Calculated properties

Calculations on bromine at the sulfur position (site 4 of 4) in Mo1 S4 V1 (space group P-3m1, no. 164) (12.5% Br-doped) with DFT (PBE) yield a density of states within about 0.4 eV of the Fermi level of 0.450 states/eV per atom, a spin polarisation near the Fermi level of -12.23 %, a net spin moment of the cell of 1.368 μB and a largest spin moment on one atom of 0.706 μB.

With optB86b-vdW, we obtain for phosphorus at the sulfur position (next to 1 Mo and 2 Ta) in a sheet of Mo1 S4 Ta1 (12.5% P-doped) a density of states within about 0.4 eV of the Fermi level of 0.564 states/eV per atom.

With r²SCAN+D3(BJ)+SOC, we obtain for hafnium at the tantalum position in C4 Nb2 Ta1 Ti1 (space group P2/m, no. 10) (1 out of 4) a density of states within about 0.4 eV of the Fermi level of 0.318 states/eV per atom.

Calculations on NaCl-type ScS with vdW-DF-cx yield a density of states within about 0.4 eV of the Fermi level of 0.547 states/eV per atom.

Calculations on lithium at the silicon position (next to 1 C) in C1 Si7 (space group P-43m, no. 215) (1 out of 28) with GFN1-xTB (tight binding) yield a density of states within about 0.4 eV of the Fermi level of 0.274 states/eV per atom.

Calculations on Cl substituting for S (site 1 of 6) in Mo3ReS6Se2 (space group Cm) (16.7% Cl) with DFT-LDA yield a density of states within about 0.4 eV of the Fermi level of 0.200 states/eV per atom.

Calculations on a neutral selenium vacancy defect (site 3 of 4) in Nb3 Se8 Ta1 (space group P2/m, no. 10) (24 atoms per supercell) with r2SCAN meta-GGA yield a density of states within about 0.4 eV of the Fermi level of 0.591 states/eV per atom.

Calculations on germanium at the silicon position (next to 2 Si, 4 Ti and 3 Zr) in Si2 Ti1 Zr1 (space group Pmn2₁, no. 31) (25% Ge-doped) with r2SCAN meta-GGA yield a density of states within about 0.4 eV of the Fermi level of 0.329 states/eV per atom.

Calculations on manganese at the nickel position in Ni2 S2 Tl1 (space group I4/mmm, no. 139) (1 out of 10) with DFT (PBEsol) yield a density of states within about 0.4 eV of the Fermi level of 0.876 states/eV per atom, a spin polarisation near the Fermi level of 6.05 %, a net spin moment of the cell of 1.579 μB and a largest spin moment on one atom of 1.835 μB.

Calculations on boron at the carbon position in beta-Mn-type Mo₃Al₂C (1 out of 4) with DFT (PBEsol) yield a density of states within about 0.4 eV of the Fermi level of 0.629 states/eV per atom.

Calculations on hydrogen at the nitrogen position (next to 2 Nb and 4 Ti) in N4 Nb1 Ti2 V1 (space group Pmmm, no. 47) (25% H-doped) with DFT (PBEsol) yield a density of states within about 0.4 eV of the Fermi level of 0.525 states/eV per atom.

With DFT (PBE), we obtain for a neutral interstitial boron atom in Mo1 N2 W1 (space group P3m1, no. 156) (36 atoms per supercell) a density of states within about 0.4 eV of the Fermi level of 0.570 states/eV per atom.

With WC, we obtain for Au substituting for Ag (site 2 of 5) in Ag5CuSn2 (space group Pm) (under +0.8% of biaxial strain in the (001) plane (on the ordered crystal's own axes), 20% Au) a density of states within about 0.4 eV of the Fermi level of 0.270 states/eV per atom.

With DFT-LDA, we obtain for GaAlPSb (space group R3m) a density of states within about 0.4 eV of the Fermi level of 0.053 states/eV per atom.

With DFT (PBEsol), we obtain for Bi substituting for Sn in a sheet of TiSnS2Se2 (16.7% Bi) a density of states within about 0.4 eV of the Fermi level of 0.237 states/eV per atom.

Calculations on Pt1 Te2 (space group C2/m, no. 12) with PBE+D3(BJ) yield a density of states within about 0.4 eV of the Fermi level of 0.386 states/eV per atom, a Drude plasma energy (mean over directions) of 4.960 eV and a resistivity times mean free path, ρλ (mean over directions) of 15.28 10⁻¹⁶ Ω m². Measurements on Pt1 Te2 (P-3m1) find a plasma energy of 3.43 eV (in the basal plane, 10 K, Drude-Lorentz fit to infrared conductivity).